DFT (PBEsol) gives the (001) surface of Sb2O3 (Pccn) (8.1 Å film) an E_vac − E_VBM of 5.75 eV.

PET-MAD-S 1.6 (machine-learned potential) gives Sc2PCl3 (P4/mmm, tetragonal) a second-order elastic constant C44 of 24.70 GPa and a Γ-point frequency of the computational cell's topmost phonon branch of 282.1 cm-1.

In experiments on MgZnO2 (alloy, P63mc), the band gap is 4.5 eV (film). PBE0@PBE predicts that a (11-20)-oriented surface of MgZnO2 (P3m1, trigonal) (8.2 Å thick) has a calculated band gap of 4.67 eV.

DFT (PBEsol) gives a (1 0 1)-oriented surface of In (I4/mmm, tetragonal) (12.9 Å thick) a film thickness (nucleus to nucleus) of 10.03 Å and a shortest interatomic distance of 3.141 Å.